crystal; space group; case; theory; remark; result; lab value
cubic GaN, doped with 10^16.5 cm⁻³ Mg, grown at 1400 °C with anion share 1 and 10^−1 bar of hydrogen, annealed at 900 °C; -; -; HSE (33% exact exchange); hydrogen from H2 or its compound with the anion, whichever gives it the lower chemical potential; acceptor level measured from the valence-band edge 0.351 eV; -
SrTi2Al20; Fd-3m; -; DFT-r2SCAN; -; magnetic moment 0.0 μ_B/atom; -
tantalum-doped WS2 with a dopant concentration of 10^20.3 cm⁻³, grown at 1100 °C and anion share 0.87; -; -; our DFT code (r2SCAN); -; "decimal logarithm of the hole number density per cubic centimetre 20.30; supersaturation expressed as a chemical potential difference -0.368 eV"; -
TlCl3; R-3c; -; r2SCAN+rVV10; -; formation enthalpy -0.9 eV per atom; TlCl3 (CrCl3 type): formation enthalpy = -315 kJ/mol
BaHgO2; R-3m; (01-12) surface; r2SCAN+rVV10; -; ionisation energy 4.6 eV; -
orthorhombic TlZnAsS3; Cmce, No. 64; -; r2SCAN+rVV10; -; calculated energy gap 2.1 eV; -
orthorhombic CaNiGe; Pnma, No. 62; -; DFT-r2SCAN; -; average volume per atom 18 Å³ per atom; -
rhombohedral KYTe2; R-3m, No. 166; -; DFT-HSE06; -; calculated energy gap 2.0 eV; -
orthorhombic Pb2HgF6; Immm, No. 71; -; DFT-r2SCAN; -; average volume per atom 16 Å³ per atom; -
MoS2–WS2 alloy (30% WS2) doped with Ta to 10^20.7 cm⁻³, grown at 800 °C, anion share 1 and a hydrogen partial pressure of 10^−4 bar, with a post-growth anneal at 675 °C; -; -; HSE06 defect energies with mass action; "hydrogen from H2 or its compound with the anion, whichever gives it the lower chemical potential; an upper limit"; log10 of the number of compensating elementary charges per cm³ 12; -
cubic LiPaRh2; Fm-3m, No. 225; (2 1 1) surface; DFT-r2SCAN; -; surface formation energy 1.2 J/m^2; -
RbKAl2Si2; Pmma; -; DFT-r2SCAN; -; formation enthalpy -0.1 eV per atom; -
hexagonal BaIr; P63/mmc, No. 194; -; DFT-PBE; -; average volume per atom 31 Å³ per atom; -
PbFCl-type calcium hydride chloride; -; face: (0 0 1); DFT-r2SCAN; -; contribution of {001} to the surface area of the equilibrium crystal shape (ECS) 66 %; -
SiGe grown at 700 °C with 5% Ge and Ga doping of 10^16.1 cm⁻³; -; -; VASP (PBEsol); -; "decimal logarithm of the hole number density per cubic centimetre 16.42; acceptor level measured from the valence-band edge 0.0348 eV"; -
tetragonal Rb6Sr3P4S16; I-4c2, No. 120; -; r2SCAN+rVV10; -; "density 2.96 g/cm^3; E_compound − E_competing phases 80 meV atom⁻¹; atomization energy per atom 3.82 eV per atom"; -
Fe2AsP; P21/c; -; DFT-r2SCAN; -; formation enthalpy -0.3 eV per atom; -
C14 GdRu2; -; -; DFT-r2SCAN; -; "density 11.11 g/cm^3; E_compound − E_competing phases -113 meV atom⁻¹; atomization energy per atom 5.79 eV per atom; electronic density of states at the Fermi level N(EF) 0.97 per eV per atom"; -
YMgCu4; F-43m; -; DFT-r2SCAN; -; magnetic moment 0.0 μ_B/atom; -
monoclinic Sr3H2(BH4)2F2; C2/m, No. 12; site: Sr1; a calculation of Ce³⁺'s light (PBEsol ΔSCF and a learned potential's force constants); -; width of each of the two Ce³⁺ emission bands at 300 K 383 meV; -
monoclinic CoSbTe; P21/c, No. 14; -; r2SCAN+rVV10; -; formation enthalpy -0.2 eV per atom; -
tetragonal NdNiSb; P4/nmm, No. 129; -; DFT-r2SCAN; -; formation enthalpy -0.9 eV per atom; -
Ni3Pt2Be2; I4/mmm; (001) surface, no spin; DFT-PBE; -; surface formation energy 1.6 J/m^2; -
tetragonal BaHo2BeO5; P4/mbm, No. 127; (0 0 1) surface; DFT-r2SCAN; -; surface formation energy 0.6 J/m^2; -